{"formula": "Mg2ZnWO6", "sg": "R3", "xc": "a hybrid's calculation of manganese's light (HSE06 ΔSCF on r2SCAN+U's structure, scaled to measurement)", "remark": "relaxed in a mixed state, so perhaps too high", "energy of Mn²⁺'s emission [eV]": 1.579}